Simulation summary

Q: What does r2SCAN ΔSCF on HSE06 geometries give for a Zn atom (bonded to 5 O at 1.95 to 2.21 Å; 5.3 Å into the amorphous InGaZn4O7 from the interface) in a stack of amorphous Al2O3 film on amorphous InGaZn4O7 (remark: atoms' shifts narrowly missed their lab check; one small model of the interface)?
A: The zinc 2p binding energy minus its average over the interior of the amorphous InGaZn4O7 layer is -0.13 eV.

Task: estimate the r²SCAN result for Ti6Ge5 in No. 72 (lattice parameters ordered b > a > c).
Answer: cell parameter a 7.931 Å, unit-cell edge length b 16.877 Å and unit-cell edge length c 5.213 Å
Experimentally, it has a = 7.954, b = 16.915, c = 5.233 Å (diffraction, on the paper's own axes).

Q: What does rev-vdW-DF2 give for adsorbed RhCl(CO) on Rh(211)?
A: The shortest Rh-Rh bond length at the adsorbate/surface interface is 2.59 Å, the minimum adsorbate–surface C–Rh distance is 2.01 Å, the minimum adsorbate–surface Cl–Rh distance is 2.43 Å, the r(Rh–C) within the adsorbate is 1.98 Å, the r(C–O) within the adsorbate is 1.18 Å and the r(Rh–Cl) within the adsorbate is 2.42 Å.

Q: What does r2SCAN+rVV10 give for the reaction SiH3Cl(g) → SiH3* + Cl* (dissociative adsorption) at two neighbouring top atoms (bare C and bare C) on otherwise H-covered 4H-SiC(000-1) (0.98 nm² supercell) (remark: not checked against measurements)?
A: The E_ads before reaction (negative = bound) is -0.32 eV and the E_rxn (product vs. separated reactants) is -2.76 eV.